compound; symmetry; case; method; remark; result; expt.
MnFe2PdNi2; Pmmm; -; r2SCAN meta-GGA; not the ground state; net spin moment 1.84 μ_B/atom; -
monoclinic YFeIn; #12; -; r2SCAN meta-GGA; -; "near-Fermi-level density of states (DOS, window half-width ≈ 0.2 eV) 0.667 states/eV per atom; spin polarization near E_F -20.71 %; largest on-site spin moment 2.439 Bohr magnetons"; -
MgAgCl3; P-31m; -; HSE06 hybrid DFT; doubtful: it relaxed to a cell whose proportions differ from the given one's by over 8%; volume per atom 25.4 Å3/atom; -
trigonal RuCuF6; #163; -; r2SCAN meta-GGA; -; "density 4.852 g/cm3; average distance from each atom to its closest neighbor 1.929 Å; cell parameter a 4.880 Å; lattice parameter c 9.249 Å; mean bond length between the Cu site and its 6 nearest neighbours 2.022 Å"; -
orthorhombic elemental bromine; #71; -; PBEsol+D3(BJ); -; volume per atom 27.3 Å3/atom; Br (Cmce): volume 33.99 Å³/atom (250 K, diffraction)
rhombohedral RbYBiH; #160; lattice fixed to that of RbInBiH; r2SCAN meta-GGA; -; "average distance from each atom to its closest neighbor 2.500 Å; mean first-shell distance ⟨R⟩ for the Y site 2.069 Å"; -
tetragonal TaRhAl5; #123; -; PET-OMAD-S (machine-learned potential); -; softest optical mode frequency at q = 0 (negative if unstable) 118.5 cm^-1; -
theta-Al2Cu; -; under uniaxial strain of -2.25% in the [100] direction, other dimensions fixed; DFT (PBEsol); -; "near-Fermi-level density of states (DOS, window half-width ≈ 0.2 eV) 0.339 states/eV per atom; strain energy per atom 4.504 meV per atom; uniaxial stress (tension positive) -4.346 GPa"; -
cubic Cu3SbTe4; #215; -; SCAN; doubtful: it includes the strain energy of another functional's geometry; E_form -0.06 eV atom⁻¹; -
hexagonal Fe2Pd7; #189; -; DFT (PBEsol); -; volume per atom 14.1 Å3/atom; -
CaMn2Sb2; P-3m1; +2% biaxial strain in the (0001) plane; DFT-LDA; not the ground state; net spin moment 1.47 μ_B/atom; -
HfTe5; Cmcm; -; HSE06 hybrid DFT; -; computed bandgap energy 0.00 eV; band gap 0.01 eV (single crystal, 4.2 K, magneto-infrared Landau level spectroscopy)
La2Ni3ZnSb4; P-4m2; -; DFT (PBEsol); -; E_form -0.67 eV atom⁻¹; -
tetragonal NaLaZr2O6; #123; -; MACE-MPA-0 (machine-learned potential); -; "polycrystalline shear modulus in the Voigt-Reuss-Hill approximation 69.29 GPa; modulus of elasticity (Hill average) 182.5 GPa; C11 295.8 GPa; C12 82.21 GPa; C13 105.7 GPa; C33 322.4 GPa"; -
hexagonal Ta4SnC2Te; #187; -; r2SCAN meta-GGA; -; near-Fermi-level density of states (DOS, window half-width ≈ 0.2 eV) 0.406 states/eV per atom; -
orthorhombic ordered Cd0.25Hg0.75Se0.5Te0.5; #35; -; B1WC; doubtful: the k-mesh, or the interpolation on it, may be too coarse; computed E_g (direct) 0.418 eV; -
AuCu2GaTe4; Pmm2; -; r2SCAN+SOC; -; near-Fermi-level density of states (DOS, window half-width ≈ 0.4 eV) 0.516 states/eV per atom; -
rhombohedral Ta2W3Mo2; #166; -; DFT (PBEsol); -; volume per atom 16.0 Å3/atom; -
TiNbNi2Al4; Pmm2; -; PET-OMat-S (machine-learned potential); -; softest optical mode frequency at q = 0 (negative if unstable) 70.31 cm^-1; -
Mn2AlIn; P4/mmm; -; HISS; doubtful; K_0 64 GPa; -
Cu2TeS; Cmc21; -; DFT (PBEsol); -; volume per atom 19.7 Å3/atom; -
rhombohedral H4GeNBr3; #146; -; DFT-LDA; doubtful: it relaxed to a cell whose proportions differ from the given one's by over 8%; average electron effective mass 0.25 m_e; -
orthorhombic ScZr2Au3Al3; #38; (001)-plane biaxial strain: +2%; DFT (PBEsol); -; volume per atom 18.5 Å3/atom; -
monoclinic VHf2SeS5; #8; P = 1 GPa; r2SCAN+rVV10; -; volume per atom 20.8 Å3/atom; -
monoclinic La4CoAg2; #12; P = 6 GPa; optB88-vdW; -; computed bandgap energy 0.00 eV; -
SnF4; C2/c; at 1 GPa; PET-OMat-S+D3(BJ) (machine-learned potential); -; softest optical mode frequency at q = 0 (negative if unstable) 110.9 cm^-1; -
hexagonal Ti4MgSiC2; #187; -; HSE06 hybrid DFT; -; softest optical mode frequency at q = 0 (negative if unstable) 92.62 cm^-1; -
monoclinic dibarium diphosphate; #12; -; HLE17; -; computed bandgap energy 6.48 eV; -
monoclinic VMoPd10; #12; -; DFT (PBEsol); -; volume per atom 14.4 Å3/atom; -
Nb2CuCS2; P3m1; -; HSE06 hybrid DFT; -; K_0 161 GPa; -
cubic MoMn3S4; #215; -; MACE-MPA-0 (machine-learned potential); -; volume per atom 20.3 Å3/atom; -
orthorhombic ordered Sn0.5Ge0.5O2; #65; (100)-plane biaxial strain: +1.2%; CHGNet 0.3.0+D3(BJ) (machine-learned potential); -; "strain energy per atom 3.589 meV per atom; average of the two in-plane principal stresses (tension taken as positive) 4.337 GPa"; -